Formula  Symmetry  Case  Method  Remark  Result  experimental value
iron cobalt silicide FeCoSi  Pnma, no. 62  -  DFT (r2SCAN)  -  magnetic moment 0.9 μB/atom  -
La2Pd6P  -  (0001) film, about 11 Å thick (on the ordered crystal's own axes), with Cu for the outermost Pd  HSEsol  -  theoretical band gap 0.0 eV  -
intermetallic Ta7Mo  P-1, no. 2  neutral Ta-on-Mo antisite defect, 32-atom host supercell, Ta-rich regime  PET-MAD-S 1.6 (machine-learned potential)  -  formation energy 0.0 eV  -
Ga2PAs  P21/m  -  HSE12  -  theoretical smallest direct gap 1.342 eV  GaP0.5As0.5 (alloy, F-43m): smallest direct gap 2.04 eV (polycrystal, 1e+17 carriers per cm³, 300 K, electroreflectance)
Mg3Pb3S4Se2  C2, no. 5  neutral Se-on-S antisite defect (3-fold site), 36-site supercell  DFT (r2SCAN)  -  largest shift of a host atom 0.323 Å  -
AsSc5Se4  Immm, no. 71  neutral Se vacancy defect (site 1 of 2), 30-site supercell  DFT (r2SCAN)  -  mean outward shift of the defect site's first shell of neighbours -0.015 Å; largest shift of a host atom 0.066 Å  -
NaLiH6Si4O12  Cc  -  DFT-LDA  doubtful: it includes the strain energy of another functional's geometry  energy of mixing from NaH3Si2O6 and LiH3Si2O6 in the Fdd2 structure 0.168 meV/atom  -
tantalum nickel platinum silicide Ta4NiPt3Si4  P-43m, no. 215  -  mBEEF  -  theoretical band gap 0.0 eV  -
BrILi2  I-42d, no. 122  (110) surface, film thickness 4.3 Å  HSEsol  -  ionization potential 7.7 eV  -
Cl4Cs2F2Se  I4/mmm, no. 139  neutral Se vacancy defect, 36-site supercell  r2SCAN+D4  -  net spin moment of the cell 4 μB; largest spin moment on one atom 0.643 μB  -
intermetallic TaNb5In2  I4/mmm, no. 139  -  DFT (PBEsol)  -  theoretical band gap 0.0 eV  -
intermetallic AuCu2Sn3  P-3m1, no. 164  (10-10) surface, film thickness 7.3 Å  DFT (PBEsol)  -  surface energy 0.9 J/m2  -
CaV2O5  Cmcm  -  PBEsol+DMFT  -  theoretical band gap 1.1 eV  -
Cs2GeSe3  C2/m, no. 12  substitutional As impurity at the Se site (site 1 of 3), on 1 of 18 sublattice sites  BEEF-vdW  doubtful  theoretical widest gap near the Fermi level 1.057 eV  -
Bi3InS2SeTe3  Imm2, no. 44  -  MACE-MPA-0 (machine-learned potential)  -  volume 30 Å³/atom  -
Ag2GeS3  P21/c  (001) surface, 11.7 Å film  DFT (r2SCAN)  -  surface energy 0.2 J/m2  -
Mo2SSe7Ta2  Pm, no. 6  substitutional Bi impurity at the Se site (site 4 of 7), on 1 of 14 sublattice sites  DFT (r2SCAN)  doubtful: it includes the strain energy of another functional's geometry  substitution energy 2.2 eV  -
Zr3PtNi2Zn3  P-62m  (10-10) surface, 6.0 Å film  HISS  doubtful: it includes the strain energy of another functional's geometry  surface energy 2.3 J/m2  -
molybdenum platinum germanide Mo12PtGe3  Pmmm, no. 47  -  HISS  -  density of states within about 0.4 eV of the Fermi level 0.391 states/eV per atom  -
Ge7Si5C2  R3m  -  GAM  -  density of states within about 0.4 eV of the Fermi level 0.070 states/eV per atom  -
Sr2RhGa  R3m  -  hybrid DFT (HSE06)  doubtful: it includes the strain energy of another functional's geometry  formation energy -0.5 eV/atom  -
niobium molybdenum nitride NbMoN2  P6_3/mmc, no. 194  (11-20) surface, film thickness 7.2 Å  DFT (PBEsol)  -  work function 3.9 eV  -
rock-salt OSr  -  substitutional Ce impurity at the Sr site, on 1 of 16 sublattice sites  DFT (PBEsol)  doubtful: the moment doesn't fit the electron count, so bands are partly filled on this k-mesh  theoretical widest gap near the Fermi level 2.927 eV; theoretical gap between filled and empty levels 0.000 eV  undoped OSr (Fm-3m): band gap 5.7 eV
chalcopyrite P2SiZn  I-42d, no. 122  substitutional Mn impurity at the Si site, on 1 of 10 sublattice sites  r2SCAN+rVV10  -  net spin moment of the cell 3 μB; largest spin moment on one atom 3.310 μB  -